| compound | space group | case | method | calculated bandgap energy [eV] | experimental value |
|---|---|---|---|---|---|
| AgCrS2 (silver chromium disulfide) | R3m | -2% uniaxial strain along [0001] | PBE+U | 0.9 | - |
| InScN2 | P-4m2 | +0.5% biaxial strain in the (001) plane | GW (G0W0 from PBE) | 2.1 | - |
| SnSiGe2 | I-42d | -3% biaxial strain in the (001) plane, other dimensions held | HSE06@PBE | 0.9 | - |
| InGaS3 | R32 | +1.6% biaxial strain in the (0001) plane, other dimensions held | HSE06@PBE | 1.1 | unstrained InGaS3 (P61): band gap 2.73 eV (imaging spectroscopic ellipsometry) |
| Ga3AlAs4 | I-42m | +2% uniaxial strain along [100] | SCAN | 1.0 | Ga0.75Al0.25As (alloy, F-43m): band gap 1.81 eV (film, 300 K, direct, reflectivity) |
| VPtS2Se2 | P3m1 | - | PBE+D3(BJ) | 0.0 | - |
| α-germanium monosulfide | - | - | HSE06 | 1.7 | band gap 1.8 eV (300 K) |
| Ta2O5 (tantalum pentoxide) | Cmmm | -1% biaxial strain in the (100) plane | GLLB-SC | 4.4 | unstrained Ta2O5 (phase not stated): band gap 3.9 eV |
| In4N3As | Amm2 | +1% biaxial strain in the (010) plane | PBE | 0.0 | - |
| Ge3SiO8 | R-3 | - | PBEsol | 1.7 | - |
| MoSSe | P3m1 | - | PBE0@PBE | 1.8 | MoSSe (P3m1): band gap 1.96 eV (film, 1 layer, 13 K, scanning tunnelling spectroscopy) |
| Sc2GaAlSe6 | R3 | - | r2SCAN0 | 2.7 | - |
| ZrTiN2 | P4/mmm | at 6 GPa | PBEsol | 0.0 | - |
| Y2CdSe4 | Fd-3m | at 0.5 GPa | WC | 0.5 | - |
| PbZnTe2 | R-3m | on the lattice of PbCdTe2 | WC | 0.0 | - |
| InAl2Sb3 | Cm | - | PBE | 0.7 | - |
| Hf2CN | R-3m | +2% biaxial strain in the (11-20) plane | revTPSS | 0.0 | - |
| ZrTi3Nb2N6 | P4/mmm | +1.5% uniaxial strain along [100] | LDA | 0.0 | - |
| LiNbS3 | R3c | -3% biaxial strain in the (0001) plane | PBE0@PBE | 2.3 | - |
| ZnHgS2 | P-4m2 | -0.75% uniaxial strain along [100] | GW (G0W0 from PBE) | 1.1 | - |
| TiAl2 | I4/mmm | - | LDA | 0.0 | - |
| InBr (indium(I) bromide) | Cmcm | +2% uniaxial strain along [100] | GW (G0W0 from PBE) | 1.8 | InBr (Cmcm): band gap 2.13 eV (an indirect exciton gap, at 2 K, by wavelength-modulated absorption, on a single crystal) |
| WSe3 | P21/c | - | HSE06 | 0.0 | - |
| Zr2CO | P4/mmm | - | revPBE | 0.0 | - |